Calculated properties

Task: estimate the r2SCAN meta-GGA result for rhombohedral Zr2B2C in R-3m, rhombohedral.
Answer: atomic volume 11.4 Å³/atom

Task: estimate the r2SCAN+U result for CuPt2VO7 in P-1.
Answer: atomic volume 10.7 Å³/atom

Task: estimate the r2SCAN meta-GGA result for BaCaMgWN4 in P21/m.
Answer: atomic volume 15.5 Å³/atom

Task: estimate the HSE06 hybrid DFT result for anatase-type SnO2.
Answer: atomic volume 13.5 Å³/atom
As measured, SnO2 (P42/mnm) has a volume of 11.91 Å³/atom (diffraction).

Q: What does PBE0 give for triclinic Ba7Sr2Si12O15(CN2)6N8 in P1, triclinic?
A: The atomic volume is 15.3 Å³/atom.

Q: What does r2SCAN meta-GGA give for Hf2Zr3Pt3 in P63/mcm?
A: The atomic volume is 19.7 Å³/atom.

Q: What does r2SCAN meta-GGA give for monoclinic HfTiSnO6 in P21/c, monoclinic?
A: The atomic volume is 11.4 Å³/atom.

Task: estimate the r2SCAN meta-GGA result for orthorhombic La2(SeO3)3 in Pnma, orthorhombic.
Answer: atomic volume 15.4 Å³/atom
As measured, it has a volume of 15.13 Å³/atom (300 K, diffraction).